DFT results

Task: estimate the r2SCAN-L result for AlAsGa2P2 (I-4m2, tetragonal).
Answer: effective mass of electrons 0.16 m₀

Task: estimate the PET-OMAD-S (machine-learned potential) result for B6P (R-3m, rhombohedral).
Answer: ΔH_f -0.28 eV atom⁻¹
In the lab, B6P (R-3m) shows a formation enthalpy of -129.7 kJ/mol (298 K, from white phosphorus; uncertainty up to 25 kcal/mol; assumed Debye temperature used, vapour equilibrium).

Q: What does r2SCAN give for HfZrTiSeS5 (Cm) (remark: doubtful: it includes the strain energy of another functional's geometry)?
A: The ΔH_f is -1.66 eV atom⁻¹.

Task: estimate the MS1 result for CaCuIrLa (Amm2, orthorhombic).
Answer: ΔH_f -0.35 eV atom⁻¹

Task: estimate the vdW-DF3-opt2 result for AgK2O4Sb (I-4, tetragonal) (-2% biaxial strain in the (001) plane).
Answer: energy relative to the unstrained structure 3.228 meV per atom and average in-plane stress (tensile positive) -1.244 GPa

Q: What does HSE06 give for GaAlAs2 (C2/m)?
A: The calculated smallest direct gap is 1.115 eV.

Q: What does HSE06 give for Ga2In2N5Sc (R3m, rhombohedral)?
A: The a-axis lattice constant is 3.369 angstrom, the c-axis lattice parameter is 41.51 angstrom, the mass density is 5.909 g cm⁻³ and the average distance from each atom to its closest neighbor is 2.029 angstrom.

Q: What does PBEsol give for Au2Cs2HfSSe3 (P1, triclinic)?
A: The effective mass of electrons is 0.24 m₀.

Task: estimate the TM result for TiAl3-type Pd3Ta.
Answer: density of electronic states g(E) within roughly 0.2 eV on either side of the Fermi level 0.354 states/eV per atom and average v_F 5.324 10⁵ m/s

Task: estimate the PBEsol result for BeNbOsGa (F-43m).
Answer: V/N 13.7 Å³/atom

Task: estimate the HSE06 result for IrSiY2 (Amm2, orthorhombic) (+1% uniaxial strain along [001]).
Answer: lowest Γ-point phonon frequency excluding acoustic modes (imaginary reported as negative) 90.83 cm-1

Task: estimate the HSE06 result for CuAu-ordered InGaP2 (P-4m2) (-0.5% uniaxial strain along [001]).
Answer: calculated E_g 1.82 eV
Experiment gives unstrained Ga0.5In0.5P (alloy, F-43m) a band gap of 1.9 eV (298 K, direct, random alloy (disordered Ga/In)).

Task: estimate the r2SCAN-L result for CrB-type BNb.
Answer: V/N 11.4 Å³/atom
In experiments on BNb (Cmcm), the volume is 11.39 Å³/atom (diffraction).

Q: What does r2SCAN-L give for Pt2RhAl (P4/mmm)?
A: The V/N is 14.6 Å³/atom.

Q: What does PBEsol give for PbMg4Se5 (Imm2)?
A: The ε(0) is 8.9.

Q: What does MACE-MPA-0 (machine-learned potential) give for Nb3Rh (Pm-3n) (+2% biaxial strain in the (111) plane, other dimensions held)?
A: The lowest Γ-point phonon frequency excluding acoustic modes (imaginary reported as negative) is 94.46 cm-1.

Q: What does MS2 give for Be4InIr (F-43m, cubic) (remark: doubtful: it includes the strain energy of another functional's geometry)?
A: The ΔH_f is -0.26 eV atom⁻¹.

Task: estimate the PBEsol result for Al2AsIn2P3 (R3m, rhombohedral) (+1% uniaxial strain along [0001]).
Answer: energy relative to the unstrained structure 0.875 meV per atom and uniaxial normal stress (compression negative) 1.202 GPa

Q: What does HSE06 give for Ba2GeO4 (I4/mmm, tetragonal)?
A: The calculated E_g is 4.21 eV.

Task: estimate the r2SCAN result for Ti2GeSi3 (Pmm2).
Answer: a-axis lattice constant 2.981 angstrom, unit-cell parameter b 3.437 angstrom, c-axis lattice parameter 8.468 angstrom, mass density 4.836 g cm⁻³ and average distance from each atom to its closest neighbor 2.657 angstrom

Q: What does MACE-MPA-0 (machine-learned potential) give for Mn2VAl3 (P4/mmm)?
A: The compression modulus is 142 GPa.

Q: What does r2SCAN give for ordered Sn0.5Si0.125Ge0.375 (Cm, monoclinic) (+1% uniaxial strain along [001], other dimensions held) (remark: without LO-TO splitting)?
A: The highest optical phonon frequency at Γ is 354 cm-1.

Q: What does PBEsol give for AgAuI2 (C2/m) (remark: doubtful)?
A: The effective mass of electrons is 0.38 m₀.

Task: estimate the PET-OMat-S (machine-learned potential) result for Ga6P5Sb (P3m1, trigonal).
Answer: lowest Γ-point phonon frequency excluding acoustic modes (imaginary reported as negative) 37.87 cm-1, average lattice thermal conductivity at 300 K 16.29 W/(m K), κ_L (⊥ c, 300 K) 20.72 W/(m K), κ_L,c(300 K) 7.426 W/(m K) and average lattice thermal conductivity of the isotopically pure crystal at 300 K 16.86 W/(m K)